MnGeO3 (space group Pbca) by r²SCAN+D4 -> calculated direct gap Eg^dir 1.19 eV
Heusler Co2VGa by OFR2 -> spin magnetic moment of Co 0.96 μB, spin magnetic moment of V 0.19 μB
NaCl-type calcium selenide by r2SCAN -> bulk modulus K 52 GPa; vs experiment: bulk modulus = 51 GPa
BN (space group F-43m) by r²SCAN+D4 -> transverse optical phonon frequency at the Γ point 1051 cm-1; vs experiment: zone-centre TO phonon = 1054.7 cm⁻¹ (cubic, zinc blende, 298 K, Raman scattering)
γ-silver tungstate by r2SCAN -> calculated direct gap Eg^dir 2.05 eV; vs experiment: band gap = 3.21 eV (powder, diffuse reflectance)
orthorhombic Ag2GeS3 (space group Cmc21, orthorhombic) by MS2 -> V/N 22.1 Å³ per atom; vs experiment: volume = 22.06 Å³/atom (diffraction)
Li2In2GeSe6 (space group Cc) by r²SCAN0 -> V/N 26.2 Å³ per atom; vs experiment: volume = 25.68 Å³/atom (296 K, diffraction)
monoclinic Tl2Hg3Te4 (space group C2/c, monoclinic) by revPBE+D3 -> calculated direct gap Eg^dir 0.43 eV; vs experiment: optical gap = 0.9 eV (at an unstated temperature)